DFT results

With HSEsol, we obtain for orthorhombic Ag3 Br1 I2 (010) (#44) (13.5 Å film) a computed smallest direct gap of 2.572 eV.
Calculations on HfZrPd12In2 (I4/mmm) with r²SCAN yield a crystal density of 11.56 g/cm^3, a mean nearest-neighbour (NN) spacing of 2.806 Å, a lattice parameter a of 5.654 Å, a length of lattice vector c of 15.96 Å, a mean separation ⟨d⟩ between hafnium and its 12 closest neighbors of 2.807 Å and a mean separation ⟨d⟩ between zirconium and its 12 closest neighbors of 2.814 Å.
Calculations on orthorhombic Au5 Ca1 Ge2 (#71) with SevenNet-0 (machine-learned potential) yield a volume per atom of 20.5 A^3/atom.
With OFR2, we obtain for monoclinic Mg2 S1 Se4 Te1 Zn4 (#8) (remark: doubtful: it includes the strain energy of another functional's geometry) a formation enthalpy of -0.88 eV/atom.
With PBEsol+DMFT, we obtain for rhombohedral Ir3 Mo1 O8 (#148) a maximum PM-phase persistent d-shell moment of 0.502 μB and a largest instantaneous d-shell magnetic moment of 1.731 μB.
With r²SCAN, we obtain for the In_Ir defect in cubic Co1 Ir1 W6 (#200) (1 in 4) a DOS within ~0.4 eV of EF of 0.794 states/eV per atom, a DOS spin polarization near EF of -9.00 %, a total magnetic moment per cell of 9.412 μB and a max. atomic spin moment ms of 1.681 μB.
With PET-MAD-S 1.6 (machine-learned potential), we obtain for orthorhombic Ag1 Au8 In2 (#71) a formation enthalpy of -0.10 eV/atom.
In experiments on B2 Co2 Gd1 (I4/mmm), the saturation moment per atom is 1.4 μB (single crystal). With TASK, we obtain for tetragonal B2 Co2 Gd1 (#139) a magnetization M of 1.42 Bohr magnetons per atom.
With r²SCAN, we obtain for rhombohedral Al1 C1 Ta2 (11-20) (#160) (4.6 Å film) a mean nearest-neighbour (NN) spacing of 2.249 Å, a distance between the top and bottom atomic planes of the slab of 3.059 Å and a minimum interatomic distance of 2.022 Å.
Calculations on monoclinic Na2 S2 Sb1 Sc1 Se2 (#10) with WC yield a formation enthalpy of -1.17 eV/atom.
With GGA-PBEsol, we obtain for monoclinic ordered Y2HfAs2.5P0.5 (#8) a formation enthalpy of -1.43 eV/atom.
Calculations on monoclinic Cs1 Se2 V1 (001) (#15) (5.3 Å film) with r2SCAN+rVV10 yield a magnetization M of 0.50 Bohr magnetons per atom.
Calculations on rhombohedral Al7 As3 P4 (#146) with RS-DDH yield a computed electronic band gap of 2.16 eV.
With vdW-DF2, we obtain for rhombohedral Ba1 Ca6 (10-10) (#148) (9.5 Å film) a vacuum work function of 1.50 eV.
Experimentally, CaSnN2 (R-3m) has a band gap of 2.3 eV (UV-vis diffuse reflectance). Calculations on CaSnN2 (R-3m) with HSE yield a computed electronic band gap of 2.73 eV.
With PET-OMat-S (machine-learned potential), we obtain for tetragonal Al3 Mn1 (#136) a lowest zone-center optical phonon frequency (negative if imaginary) of 56.02 cm^-1.
Calculations on a (010) film of Sc3Ta2NbC6 (about 14 Å thick ({11-20} on the underlying hexagonal axes), with Hf for the outermost Sc) with HISS yield a computed electronic band gap of 0.00 eV.
Calculations on In5AlN4As2 (P3m1) with DFT-LDA yield a DOS within ~0.4 eV of EF of 0.170 states/eV per atom.
As measured, YTaO4 (M' monoclinic, P2/c) has a formation enthalpy of -2067 kJ/mol, or -3.571 eV/atom (powder, 298 K, oxide melt solution calorimetry with literature oxide enthalpies). With GGA-PBEsol, we obtain for YTaO4 (Pmn21) a formation enthalpy of -3.14 eV/atom.
With rVV10, we obtain for the Pb_Si defect in CdI2-type SiS2 (1 in 9) a substitution energy E_sub of 2.65 eV.
With DFT-LDA, we obtain for tetragonal Al2 Nb1 Rh1 (110) (#123) (10.4 Å film) (remark: doubtful: it includes the strain energy of another functional's geometry) a surface energy γ of 2.18 J/m².
Calculations on the neutral Cu_Ru defect (site 1 of 3) in monoclinic Cu2 Ru3 Ta1 Ti4 (#8) (30-atom cell) with r²SCAN yield a DOS within ~0.4 eV of EF of 0.660 states/eV per atom.
Calculations on a neutral Ga vacancy (site 2 of 3) in Sc4InGa3N8 (P3m1) (48-atom cell) with r2SCAN+D3(BJ) yield a total magnetic moment per cell of 3 μB and a max. atomic spin moment ms of 0.599 μB.
Calculations on monoclinic Cd1 S3 Se3 Zn5 (#8) with HSE yield a computed maximum gap around the Fermi energy of 2.533 eV and a computed energy of the lowest unoccupied state relative to the highest occupied state of 2.533 eV.
With GGA-PBEsol, we obtain for monoclinic ordered AuRhGeSe2.5S1.5 (#8) a formation enthalpy of -0.33 eV/atom.
With GGA-PBEsol, we obtain for rhombohedral Ga3 Y1 (#166) a DOS within ~0.4 eV of EF of 0.313 states/eV per atom.
With HSE, we obtain for the neutral Va_Ca defect (14-fold site) in triclinic Ca3 Pd2 Sn3 (#2) (32-atom cell) (remark: doubtful: the average over energy may be far from the value at the Fermi level itself, and can even change the other way) a DOS within ~0.4 eV of EF of 0.371 states/eV per atom.
With MACE-MPA-0 (machine-learned potential), we obtain for orthorhombic Ir5 Sc6 (#71) a formation enthalpy of -0.94 eV/atom.
In the lab, Cu (Fm-3m) shows a mean surface energy of 1.65 J/m² (solid-vapor). Calculations on 9R Cu (10-11) (10.8 Å film) with r2SCAN+D3(BJ) yield a surface energy γ of 2.20 J/m².
Calculations on the (100) surface of MgScHf (P4/nmm) (11.1 Å film) with GGA-PBEsol yield a vacuum work function of 3.27 eV.
With r2SCAN+rVV10, we obtain for a neutral Se vacancy (site 2 of 4) in Pt5SSe4Te5 (P3m1) (45-atom cell) a DOS within ~0.4 eV of EF of 0.326 states/eV per atom.
Calculations on a (100) film of AuIn8Bi2 (about 8 Å thick (on the ordered crystal's own axes)) with HSE yield a computed electronic band gap of 0.00 eV.